vanadium niobium nitride V₂NbN₃ [P-6, no. 174], +0.75% biaxial strain in the (0001) plane by GGA-PBEsol → density of states within about 0.2 eV of the Fermi level 0.274 states/eV per atom, energy relative to the unstrained cell 2.236 meV/atom, mean in-plane stress, positive in tension 5.102 GPa
PbSi₃C₂Ge₂ [P3m1, no. 156] by GFN1-xTB (tight binding) → density of states within about 0.2 eV of the Fermi level 0.221 states/eV per atom
zirconium telluride ZrTe [F-43m, no. 216] by optB86b-vdW → density of states within about 0.2 eV of the Fermi level 1.652 states/eV per atom, mean Fermi velocity 2.392 10⁵ m/s, energy relative to the Pnma structure 897.1 meV/atom
BaSrFeBiSe₆ [F-43m, no. 216], at 1.5 GPa by GGA-PBE → density of states within about 0.2 eV of the Fermi level 0.855 states/eV per atom, spin polarisation near the Fermi level -28.62 %, largest spin moment on one atom 2.443 μB
rock-salt ScN [Fm-3m], -1.2% uniaxial strain along [110] by LDA → density of states within about 0.2 eV of the Fermi level 0.037 states/eV per atom, energy relative to the unstrained cell 2.189 meV/atom, uniaxial stress, positive in tension -5.131 GPa
TaMoS2Se2 [P-6m2] by LDA → density of states within about 0.2 eV of the Fermi level 0.462 states/eV per atom
intermetallic Cu₅NiSn₂ [Amm2, no. 38], -2% biaxial strain in the (010) plane by LDA → density of states within about 0.2 eV of the Fermi level 0.374 states/eV per atom, mean in-plane stress, positive in tension -3.821 GPa
vanadium tantalum carbide VTaC₂ [R-3m, no. 166] by GGA-PBE → density of states within about 0.2 eV of the Fermi level 0.478 states/eV per atom
Cd₃MnAs₂I₂ [P3m1, no. 156] by GGA-PBE (remark: doubtful) → density of states within about 0.2 eV of the Fermi level 0.108 states/eV per atom, spin polarisation near the Fermi level -41.39 %
delafossite AgNiO₂ [R-3m, no. 166], -2.4% uniaxial strain along [11-20] by GGA-PBE → density of states within about 0.2 eV of the Fermi level 0.458 states/eV per atom, mean Fermi velocity 2.348 10⁵ m/s, spin polarisation near the Fermi level 68.14 %, largest spin moment on one atom 0.691 μB, energy relative to the unstrained cell 1.459 meV/atom, uniaxial stress, positive in tension -1.747 GPa [experiment: unstrained AgNiO2 (2H hexagonal, charge-ordered sqrt3 x sqrt3 cell, P6322): ordered moment = 1.522 μB (for Ni, 4 K, neutron powder diffraction)]
B1 InN, +0.75% biaxial strain in the (001) plane by GGA-PBEsol (remark: doubtful) → density of states within about 0.2 eV of the Fermi level 0.011 states/eV per atom
rock-salt GeC by rSCAN → density of states within about 0.2 eV of the Fermi level 0.389 states/eV per atom, mean Fermi velocity 7.071 10⁵ m/s
Ti2NbVSi4 [Pmm2] by revPBE → density of states within about 0.2 eV of the Fermi level 0.622 states/eV per atom
MgSiP₂ [P3m1, no. 156], on the lattice of MgSiAs2 by GGA-PBEsol → density of states within about 0.2 eV of the Fermi level 0.157 states/eV per atom, mean Fermi velocity 2.002 10⁵ m/s
titanium oxide Ti₂O₃ [R-3c, no. 167] by r²SCAN (remark: doubtful) → density of states within about 0.2 eV of the Fermi level 0.270 states/eV per atom
tantalum platinum sulfide TaPtS₄ [P2/m, no. 10], at 1 GPa by PBE+D3(BJ) → density of states within about 0.2 eV of the Fermi level 0.565 states/eV per atom